With LDA, we obtain for ordered AlP$_{0.5}$As$_{0.5}$ (100) (Pmn2$_{1}$) (7.9 Å film) an EA of 4.58 eV.

With LDA, we obtain for a sheet of BiSb3Se6 an EA of 5.00 eV.

Calculations on CuAu-type NaBi with PBEsol yield a cell volume per atom of 27.8 A^3/atom.

Calculations on F incorporated on the O sublattice (site 5 of 7) in tin(IV) pyrophosphate (SnP$_{2}$O$_{7}$) (P$\bar{1}$) (1 in 28) with HSE03 yield a theoretical largest energy gap near the Fermi level of 3.172 eV, a theoretical highest occupied to lowest unoccupied eigenvalue gap of 1.160 eV, a total spin magnetic moment of the cell of 1 μ_B and a largest on-site spin moment of 0.168 μ_B.

With LDA, we obtain for ScGa (110) (Pm$\bar{3}$m) (4.7 Å film) an electronic DOS in a window of about ±0.2 eV centered on the Fermi energy of 1.067 states/eV per atom.

Calculations on the neutral Zn vacancy (site 6 of 6) in ordered Mg$_{0.25}$Zn$_{0.75}$O (P3m1) (48-atom cell) with r2SCAN+rVV10 (remark: doubtful: the moment doesn't fit the electron count, so bands are partly filled on this k-mesh) yield a theoretical largest energy gap near the Fermi level of 1.232 eV and a theoretical highest occupied to lowest unoccupied eigenvalue gap of 0.000 eV. In the lab, Mg0.25Zn0.75O (alloy, wurtzite, P63mc) shows a band gap of 3.8 eV (film, 300 K, optical absorption).

With r²SCAN, we obtain for Nb substituting for Ti in HfTiSi2 (R-3m) (1 in 8) an electronic DOS in a window of about ±0.4 eV centered on the Fermi energy of 0.266 states/eV per atom.

With PBE, we obtain for a (001) surface slab of iron monoboride (FeB) (about 7 Å thick) a net spin moment of 0.72 μB per atom.

Calculations on Ti$_{2}$Pt$_{2}$GeSi (11$\bar{2}$0) (R3m) (10.4 Å film) with AM05 (remark: doubtful: it includes the strain energy of another functional's geometry) yield a surface energy per unit area of 2.26 J/m^2.

Calculations on the neutral Na vacancy in Na$_{6}$MnCl$_{8}$ (Fm$\bar{3}$m) (30-atom cell) with r²SCAN yield a total spin magnetic moment of the cell of 9 μ_B and a largest on-site spin moment of 4.008 μ_B.

With HSE06@PBE, we obtain for neutral Te on the S site in S1 Se1 Te2 Zn4 (Cm) (32 atoms per supercell) a theoretical largest energy gap near the Fermi level of 1.923 eV and a theoretical highest occupied to lowest unoccupied eigenvalue gap of 1.923 eV.

With r²SCAN, we obtain for Nb$_{3}$VC$_{2}$ (P3m1) an E$_{f}$ of -0.57 eV atom⁻¹.